Within vdW-DF-cx, AgCu intermetallic [R-3m, no. 166] is found to have a volume of 14 Å³/atom.
SnGeSeTe [R-3m] (R-3m order with 25% unlike pairs) was studied in PBEsol, where its volume equals 26 Å³/atom.
Within PET-MAD-S 1.6 (machine-learned potential), YAlO3 [Pnma] (+1% biaxial strain in the (001) plane) is found to have a volume of 10 Å³/atom. As measured, unstrained YAlO3 (P63/mmc) has a volume of 12.34 Å³/atom (diffraction).
Within r2SCAN, NbCoPtAl intermetallic [F-43m, no. 216] is found to have a volume of 15 Å³/atom.
CaGeO3 wollastonite [P-1, no. 2] (+1.6% biaxial strain parallel to (001)) was studied in r2SCAN, where its volume equals 15 Å³/atom. In the lab, unstrained CaGeO3 (P-1) shows a volume of 14.31 Å³/atom (diffraction).
MnAu3 intermetallic [Pm-3m, no. 221] was studied in revTPSS (remark: not the ground state), where its volume equals 17 Å³/atom.
CrAu2 intermetallic [Pnma, no. 62] (under 12 GPa pressure) was studied in HSE06, where its volume equals 16 Å³/atom.
Within PBE+U, Nd2MnGaO6 [P21/c] is found to have a volume of 12 Å³/atom.
Nb3Mo2Cu2 [R3m] (at 1.5 GPa) was studied in PBEsol, where its volume equals 15 Å³/atom.
Rb2ZnSnTe4 [I-42m] (-1.5% uniaxial strain along [001]) was studied in SevenNet-l3i5 (machine-learned potential), where its volume equals 37 Å³/atom.
Within MEAM (force field), MoPt3 intermetallic [Pm-3m, no. 221] (-1.5% biaxial strain parallel to (001)) is found to have a volume of 15 Å³/atom.
Within HSE06, MgCd3SeTe3 [P3m1, no. 156] is found to have a volume of 33 Å³/atom.
Within PBEsol, chromium zirconium niobium nitride (CrZr2NbN4) [I-4m2, no. 119] (ferromagnetic (001) planes stacked antiferromagnetically) is found to have a volume of 11 Å³/atom.
TiFePb2O6 [Fm-3m] was studied in r2SCAN, where its volume equals 12 Å³/atom.
silver lanthanum yttrium sulfide (Ag2LaYS4) [I-4m2, no. 119] was studied in PBEsol, where its volume equals 22 Å³/atom.
Within r2SCAN, cesium lutetium fluoride (Cs3LuF6) [Fm-3m, no. 225] is found to have a volume of 24 Å³/atom.